Computed values

Formula & Symmetry & System & Functional & Remark & Result & experimental value \\
\hline
MoSi$_{5}$C$_{6}$ & P3m1, no. 156 & - & rSCAN & doubtful: it includes the strain energy of another functional's geometry & ΔE$_{f}$ -0.1 eV/atom & - \\
SrAsH & P2$_{1}$/m, no. 11 & +1.6% (010) biaxial strain, out-of-plane dimension fixed & DFT-PBEsol & - & lowest Γ-point phonon frequency excluding acoustic modes (imaginary reported as negative) 59.29 cm^-1 & - \\
NbPtIr4 & F-43m & - & PET-OMat-S (machine-learned potential) & without LO-TO splitting & highest Γ-point phonon frequency 296 cm^-1 & - \\
Pt$_{3}$Mo & Pmmn, no. 59 & (100) in-plane biaxial strain of +1.6% & HISS & doubtful: the k-mesh, or the interpolation on it, may be too coarse & mean density of states in a window of roughly ±0.2 eV centred on E$_{F}$ 0.497 states/eV per atom & - \\
Re$_{2}$Ta$_{2}$S$_{7}$Se & P3m1, no. 156 & - & HSE06+D3(BJ) & - & mean density of states in a window of roughly ±0.4 eV centred on E$_{F}$ 0.347 states/eV per atom; spin polarisation in the vicinity of the Fermi level 18.23 %; highest spin moment of any atom 0.759 μB & - \\
β-PtO2 & Pnnm & -3% uniaxial strain along [001] & hybrid DFT (HSE06) & - & unit-cell parameter a 4.582 Å; unit-cell parameter b 4.532 Å; lattice parameter c 3.029 Å; theoretical density 11.99 g/cm3; nearest-neighbor distance averaged over all atoms 1.984 Å; shortest bond length from O to its first coordination sphere 1.984 Å & PtO2 (Pnnm): a = 4.484, b = 4.539, c = 3.136 Å (experimental value quoted from Range et al. 1987, on the paper's own axes); unstrained PtO2 (P-3m1): density 10.2 g/cm³ \\
RhNiMg$_{4}$ & Cmmm, no. 65 & (010) in-plane biaxial strain of -2% & hybrid DFT (HSE06) & without LO-TO splitting & highest Γ-point phonon frequency 327 cm^-1 & - \\
Hf3SSeTe4 & No. 156 & - & HISS & - & calculated E$_{gap}$ 0.0 eV & - \\
CaMgRb2I6 & No. 6 & - & mBJ & - & calculated E$_{gap}$ 4.0 eV & - \\
Sc$_{2}$CSb & P6$_{3}$/mmc, no. 194 & - & r2SCAN+SOC & - & atomic volume 18 A^3/atom & - \\
SnZn$_{2}$GeN$_{4}$ & I$\bar{4}$, no. 82 & - & DFT (r2SCAN) & - & unit-cell parameter a 4.647 Å; lattice parameter c 9.166 Å; theoretical density 6.346 g/cm3; nearest-neighbor distance averaged over all atoms 1.938 Å; shortest bond length from Zn to its first coordination sphere 2.035 Å; longest center-to-vertex distance in the Zn coordination polyhedron 2.058 Å & - \\
Bi$_{2}$SnZn & I$\bar{4}$2d, no. 122 & - & DFT-PBEsol & - & mean density of states in a window of roughly ±0.2 eV centred on E$_{F}$ 0.105 states/eV per atom; G$_{H}$ 15.75 GPa; Hill-averaged Young's modulus 41.76 GPa; elastic tensor component C$_{11}$ 53.13 GPa; elastic tensor component C$_{12}$ 33.39 GPa; elastic tensor component C$_{13}$ 32.82 GPa & - \\
Ti$_{2}$ZrBa$_{3}$O$_{9}$ & P$\bar{3}$m1, no. 164 & - & hybrid DFT (HSE06) & - & atomic volume 13 A^3/atom & - \\
SrAl2Se4 & P4/nbm & - & mTASK & - & average electron effective mass 0.40 mₑ & - \\
ZrGeO4 & Pmn21 & - & DFT-PBEsol & - & ΔE$_{f}$ -2.5 eV/atom & - \\
t-ZrO$_{2}$ & - & +1% [001] uniaxial strain & HSE06+BSE & - & binding energy of the first direct exciton 0.375 eV; optical gap (lowest bright exciton) 5.459 eV; real part of the complex refractive index at 589 nm with excitonic effects 2.335 & ZrO2 (tetragonal, P42/nmc): refractive index 2.05 (film, visible region, approximate) \\
Ga$_{3}$AlIn$_{2}$Sb$_{6}$ & P1, no. 1 & - & PBE0 & - & calculated E$_{gap}$ 1.3 eV & - \\
SiC & I212121 & +1% biaxial strain in the (001) plane & Tersoff (force field) & doubtful: it relaxed to a cell whose proportions differ from the given one's by over 8% & ΔE vs. the undeformed cell 2.397 meV atom⁻¹; half-trace of the in-plane stress tensor (compression negative) 3.398 GPa & - \\
PtZrBa$_{2}$O$_{6}$ & Fm$\bar{3}$m, no. 225 & - & TASK & doubtful & average electron effective mass 0.40 mₑ & - \\
Li$_{3}$SbSe$_{2}$S$_{2}$ & Fmm2, no. 42 & - & DFT-PBEsol & doubtful & hole eff. mass (directional harmonic avg.) 0.671 mₑ & - \\
CdLiRbS$_{2}$ & P3m1, no. 156 & - & DFT (r2SCAN) & - & average electron effective mass 0.24 mₑ & - \\
Na2AcYTeS3 & Pm & - & DFT (r2SCAN) & - & mean clamped-ion dielectric constant 5.151; polarization-averaged long-wavelength refractive index 2.270 & - \\
Ag$_{2}$NaCsSe$_{2}$ & P$\bar{3}$m1, no. 164 & - & M05-2X & - & calculated minimum direct energy gap 3.627 eV & - \\
Al$_{2}$ZnPtLa & I4mm, no. 107 & - & r2SCAN-L & - & ΔE$_{f}$ -0.8 eV/atom & - \\